Simulation summary

Formula, Symmetry, Case, lab value, Method, Remark, Electron affinity (EA) [eV]
Al2NP, P-4m2, "(100) surface, 12.4 Å film", -, DFT (PBE), -, 4.2
ordered Na0.75Li0.25S, P-6m2, "(11-20) face, d_slab = 10.8 Å", -, DFT (PBEsol), -, 3.1
In2SeS, Pm, "sheet, 2 layers", -, r2SCAN+D3(BJ), -, 4.4
GeSi2N4, P2_1/m, "(010) face, d_slab = 7.4 Å", -, DFT-LDA, -, 5.0
Cs2GeCl6, Fm-3m, "(111) face, d_slab = 22.8 Å", -, HSE06@PBE, -, 4.1
BiSbSe3, R3m, "isolated sheet, 1 ML", -, HSE06 hybrid DFT, doubtful, 4.8
CdHg4Se4Te, Imm2, "(010) surface, 9.0 Å film", -, PBE+D3(BJ), -, 4.6
ordered Mg0.5Zn0.5O, P4/mmm, "(110) face, d_slab = 6.3 Å", -, DFT-LDA, -, 3.5
wurtzite GaP, P63mc, "(11-20) surface, 5.7 Å film", "GaP (zincblende, F-43m): electron affinity = 3.8 eV (298 K)", DFT (PBEsol), -, 4.6
SnGeO4, P21/c, "(010) surface, 5.0 Å film", -, DFT (PBE), -, 6.3
Bi3SbSeTe5, Cm, "isolated sheet, 1 ML", -, r2SCAN+D3(BJ), doubtful, 4.2
AgHF2, R-3m, "(10-10) surface, 6.7 Å film", -, r2SCAN meta-GGA, -, 5.5
AlSb, -, "(110) face, d_slab = 8.8 Å", "electron affinity = 3.65 eV (single crystal, (110) face, photoelectric threshold minus gap)", SCAN, -, 4.1
Hf2CoCuGe2, R3m, "(11-20) face, d_slab = 8.2 Å", -, DFT (PBEsol), -, 4.2
Y3In2N5, R-3m, "(11-20) face, d_slab = 6.9 Å", -, DFT-LDA, -, 3.5
epsilon-InSe, P-6m2, "sheet, 1 layer", "InSe (layered, R3m): electron affinity = 4.45 eV (few layers)", rSCAN, -, 4.3
ordered AlP0.5Sb0.5, P3m1, "(11-20) face, d_slab = 8.2 Å", -, DFT (PBEsol), -, 3.9
ordered Mg0.5Cd0.5O, P4/mmm, "(110) face, d_slab = 4.6 Å", -, PW91, -, 3.9
ordered Cd0.5Zn0.5Se0.5Te0.5, R3m, "(11-20) face, d_slab = 6.4 Å", -, DFT (PBEsol), -, 3.9
BeZn2S3, P3m1, "(11-20) surface, 3.7 Å film", -, r2SCAN meta-GGA, -, 2.7
NaSbO2, C2/c, "(001) face, d_slab = 10.9 Å", -, HSE06@PBE, -, 2.8
wurtzite InSb, -, "(11-20) face, d_slab = 9.2 Å", "InSb (zincblende, F-43m): electron affinity = 4.59 eV (298 K)", r2SCAN meta-GGA, -, 3.7
MgCd2Zn2Te5, Imm2, "(010) surface, 6.7 Å film", -, r2SCAN meta-GGA, -, 3.5
Al2InGaTeSe3, -, sheet, -, PBEsol+D3(BJ), doubtful, 4.0
ordered MoSe0.5Te1.5, Pmn2_1, "isolated sheet, 1 ML", -, HSE06 hybrid DFT, doubtful, 3.5
InAlO3, P6_3/mmc, "(10-10) face, d_slab = 11.3 Å", -, HSE06@PBE, -, 3.9
PAsO4, Pnma, "sheet, 2 layers", -, HSE06@PBE, -, 4.0
romarchite (SnO), -, "isolated sheet, 1 ML", "SnO (P4/nmm): electron affinity = 3.8 eV (printed film about 4 nm thick, UPS)", PBE+D3, -, 2.4
InTe, P6_3/mmc, "isolated sheet, 1 ML", -, r2SCAN+rVV10, -, 3.7
ordered Hf0.5Ti0.5S3, -, isolated sheet, -, r2SCAN meta-GGA, doubtful, 4.9
ordered Si0.5Ge0.5, Cm, "(010) face, H-terminated 6.0 Å slab", -, DFT-LDA, -, 3.1
AgCuCl2, P3m1, "(11-20) face, d_slab = 5.9 Å", -, HSEsol, -, 3.8